First-principles data

## FeCo3Ru4Ni6 in Pm
r2SCAN results
average volume per atom: 12 A^3/atom

## CaCo2Si2 in I4/mmm
HISS+SOC results
average volume per atom: 14 A^3/atom

## Zr3Se5Te in R3
rev-vdW-DF2 results
average volume per atom: 26 A^3/atom

## Ti3VB4 in Cm, +1.5% uniaxial strain along [100]
PBEsol results
average volume per atom: 10 A^3/atom

## Sr2HfTiSe6 in P4mm
SevenNet-0 (machine-learned potential) results
average volume per atom: 28 A^3/atom

## RaCaScNbO6 in F-43m
HSE06 results
average volume per atom: 14 A^3/atom

## Rb2Cu2STe in Amm2
HSE06 results
average volume per atom: 35 A^3/atom

## CoNiAgAl3 in P4mm
r2SCAN results
average volume per atom: 13 A^3/atom

## Sn3Si2GeN8 in Cm
PBEsol results
average volume per atom: 11 A^3/atom

## Cd5Be3S7Te in Cm, -3% uniaxial strain along [010]
HSE06 results
average volume per atom: 21 A^3/atom

## Li10Zn4O9 in P42/nmc, +0.5% biaxial strain in the (001) plane
rigid-ion Morse (force field) results
average volume per atom: 10 A^3/atom

## Y4Au3Zn in P4/mmm
PET-OMAD-S (machine-learned potential) results
average volume per atom: 22 A^3/atom

## Eu2MgZnAl6 in C222, -1.5% biaxial strain in the (100) plane
PET-OMat-S (machine-learned potential) results
average volume per atom: 21 A^3/atom

## La4O4IBr3 in I4mm
rev-vdW-DF2 results
average volume per atom: 23 A^3/atom

## B19 TiAu in Pmma, at 10 GPa
PBEsol results
average volume per atom: 15 A^3/atom
experiment: TiAu (Pm-3m) at ambient pressure: volume 17.23 Å³/atom (diffraction)

## ScFeC2 in P4/nmm
PET-OMat-S (machine-learned potential) results
average volume per atom: 10 A^3/atom

## C9H6FNO3Se in P-1
r2SCAN+D3(BJ) results
average volume per atom: 11 A^3/atom

## SnGeSSe3 in P21/m, +1.5% biaxial strain in the (100) plane
MACE-MPA-0+D3(BJ) (machine-learned potential) results
average volume per atom: 23 A^3/atom

## Ag5Al4 in I4/mmm
PET-MAD-S 1.6 (machine-learned potential) results
average volume per atom: 16 A^3/atom

## Mo3Co2NiSi3 in P3m1
PET-OMat-S (machine-learned potential) results
average volume per atom: 14 A^3/atom

## CuAg2NbS3Te in Cm, Cm order with 50% unlike pairs
PET-MAD-S 1.6 (machine-learned potential) results
average volume per atom: 26 A^3/atom

## Mg2PbHg4Se7 in R3m
HSE06 results
average volume per atom: 30 A^3/atom

## SeO3 in Cmcm, at 4 GPa
r2SCAN+D3(BJ) results
average volume per atom: 15 A^3/atom
experiment: SeO3 (P-421c) at ambient pressure: volume 15.32 Å³/atom (diffraction)

## FePdS2 in P-6m2, -3% uniaxial strain along [0001]
MACE-MPA-0 (machine-learned potential) results
average volume per atom: 15 A^3/atom